At the optB88-vdW level, TaWNi₆ (space group P6̄m2) shows a density of electronic states g(E) within roughly 0.2 eV on either side of the Fermi level of 0.588 states/eV per atom.
According to MACE-MPA-0 (machine-learned potential), Au₂HgSnSe₄ (space group I4̄2m) has a V/N of 28.9 A^3/atom.
At the DFT (PBE) level, RuIn₃ (space group P4₂/mnm) (under uniaxial strain of -1.5% in the [110] direction) shows an average lateral strain of 0.456 %.
At the rVV10 level, NbWO₅ (space group I4mm) shows a density of electronic states g(E) within roughly 0.2 eV on either side of the Fermi level of 0.285 states/eV per atom.
According to LAK, TiW₂NbC₄ (space group Pmm2) (5 GPa) has a density of electronic states g(E) within roughly 0.2 eV on either side of the Fermi level of 0.499 states/eV per atom.
At the r2SCAN meta-GGA level, Mg₂ZrTiO₆ (space group Fm3̄m) shows a calculated bandgap of 1.88 eV.
According to DFT-LDA, In₂GeS (space group R3m) has an enthalpy of formation of -0.18 eV per atom.
According to PET-OMat-S (machine-learned potential), Na3AsSe4 (space group P-421c) has a V/N of 25.9 A^3/atom.
According to SevenNet-0 (machine-learned potential), ScTaO₄ (space group P4̄m2) has a lowest optical-branch frequency at the BZ center (negative for an imaginary mode) of -124.6 1/cm.
At the MACE-MPA-0 (machine-learned potential) level, PdPtGeSi (space group Pm) (under uniaxial strain of -2.4% in the [001] direction) shows an elastic strain energy of 4.418 meV per atom and a uniaxial tensile stress (negative in compression) of -3.820 GPa.
According to MACE-MPA-0 (machine-learned potential), Pb₂TiSnO₆ (space group Pmm2) (uniaxial strain ∥ [100]: +1%, transverse dimensions constant) has an elastic strain energy of 0.887 meV per atom and a uniaxial tensile stress (negative in compression) of 2.035 GPa.
According to DFT (PBEsol), TiTa₇Al₂C₆ (space group P3m1) has a V/N of 12.5 A^3/atom.
At the B3PW91 level, Hg₂Cd₂S₃Se (space group P3m1) (under biaxial strain of -1% in the (112̄0) plane) shows a calculated bandgap of 0.84 eV.
At the DFT (PBE) level, Pd₅Hg (space group P3m1) (remark: doubtful) shows a density of electronic states g(E) within roughly 0.4 eV on either side of the Fermi level of 1.237 states/eV per atom.
At the optB86b-vdW level, SiGe₅C₂ (space group P3m1) (remark: doubtful: it includes the strain energy of another functional's geometry) shows an enthalpy of formation of 0.49 eV per atom.
At the r2SCAN meta-GGA level, rutile HfO2 (space group P42/mnm) (at 9 GPa) shows a mass density of 9.742 g cm⁻³, an average nearest-neighbor distance of 2.047 Å and a minimum distance from Hf to any other atom of 2.047 Å. Measurements on HfO2 (phase not stated) at ambient pressure find a density of 10.108 g/cm³ (X-ray diffraction).
According to DFT-LDA, ZnGeO2 (space group Cm) (on the lattice of SnGeO2) (remark: doubtful: the gap is so narrow that the bands may be inverted) has an average electron effective mass of 0.17 mₑ.
According to B3LYP, spinel MgIn₂O₄ has a calculated bandgap of 3.91 eV.
At the DFT (PBE) level, ScPS₄ (space group I4̄) shows a mass density of 2.206 g cm⁻³, an average nearest-neighbor distance of 2.137 Å, an a-axis lattice constant of 6.070 Å, a c of 8.343 Å and a Sc-site bond length averaged over the 4 nearest neighbours of 2.503 Å.
According to DFT-LDA, CsCuS2 (space group Cmcm) has a calculated minimum vertical band gap of 0.844 eV.
According to HSE06 hybrid DFT, fresnoite (Ba₂TiSi₂O₈) has a calculated minimum vertical band gap of 6.052 eV.
At the DFT (PBEsol) level, Ta₅Ge₃ (space group P6₃/mcm) (remark: doubtful) shows a density of electronic states g(E) within roughly 0.4 eV on either side of the Fermi level of 0.640 states/eV per atom.
At the r2SCAN meta-GGA level, Ti₈Mo₄CN₃ (space group P3̄m1) (16 GPa) shows an a-axis lattice constant of 2.858 Å, a c of 27.78 Å, a mass density of 6.937 g cm⁻³, an average nearest-neighbor distance of 2.233 Å, a shortest center-to-vertex distance in the Mo coordination polyhedron of 2.795 Å and a longest Mo bond length in the first coordination shell of 2.858 Å.
At the GLLB-SC level, Cd₂SeTe (space group R3m) (under biaxial strain of +2% in the (0001) plane) shows a calculated minimum vertical band gap of 0.899 eV.
At the DFT-LDA level, AlB₃P₄ (space group Pmm2) (1.5 GPa) shows a V/N of 16.2 A^3/atom.
At the HSE06@PBE level, rhombohedral GeSe (remark: doubtful: the step to a band edge, which was taken from another method's bands, may not hold here) shows a calculated minimum vertical band gap of 0.307 eV. In experiments on GeSe (Pnma), the smallest direct gap is 1.15 eV (single crystal, room-temperature absorption).
According to PBEsol0, HfSnO₄ (space group Pmma) has a calculated bandgap of 5.37 eV.
According to HSE06 hybrid DFT, Sc₂InN₃ (space group P3̄m1) (+2.4% shear deformation between [0001] and [11̄00]) has a calculated minimum vertical band gap of 2.197 eV.
According to GFN1-xTB (tight binding), Al₄PAs₃ (space group Pmm2) has a lowest optical-branch frequency at the BZ center (negative for an imaginary mode) of 57.58 1/cm.
At the revTPSS level, InSb (space group Immm) shows an enthalpy of formation of -0.03 eV per atom. In the lab, InSb (F-43m) shows a formation enthalpy of -7.44 kcal/mol, or -0.161 eV/atom (298 K).
According to DFT (PBE), WMoSi4 (space group C2/m) (+1.5% biaxial strain in the (001) plane) has an a-axis lattice constant of 8.641 Å, a lattice parameter b of 3.274 Å, a c of 6.427 Å, a mass density of 7.762 g cm⁻³, an average nearest-neighbor distance of 2.630 Å and a shortest center-to-vertex distance in the W coordination polyhedron of 2.634 Å.
At the Stillinger-Weber (force field) level, ZnSe (space group P6₃mc) (same cell size and shape as ZnS) shows an isotropic shear modulus μ (Hill approximation) of 75.50 GPa, a modulus of elasticity (Hill average) of 205.0 GPa, an elastic modulus C11 of 348.3 GPa, an elastic modulus C12 of 197.0 GPa, an elastic modulus C13 of 175.3 GPa and an elastic modulus C33 of 369.1 GPa. In experiments on unstrained ZnSe (F-43m), the shear modulus is 28.9 GPa (polycrystal, ultrasonic pulse-echo overlap) and the Young's modulus is 70.3 GPa.